Simulation summary

- VSe2 (P-3m1): vdW-DF volume 23.1 Å³/atom
- PdF2 (Pa-3): PBEsol volume 12.2 Å³/atom; vs experiment: PdF2 (P42/mnm): volume 13.64 Å³/atom (diffraction)
- Na2CO3 (C2/m): PBE volume 12.0 Å³/atom; vs experiment: volume 11.39 Å³/atom (110 K, diffraction)
- Sr4SeS3 (Pm-3m): PET-OMAD-S+D3(BJ) (machine-learned potential) volume 26.4 Å³/atom
- ScGaO3 (R-3): SevenNet-0 (machine-learned potential) volume 11.0 Å³/atom
- CuAu-ordered InGaP2 (P-4m2): PBEsol volume 22.6 Å³/atom
- B2 RuSi: PET-OMAD-S (machine-learned potential) volume 12.3 Å³/atom
- Mg4Ge2SnSiN8 (P1): PBE volume 12.3 Å³/atom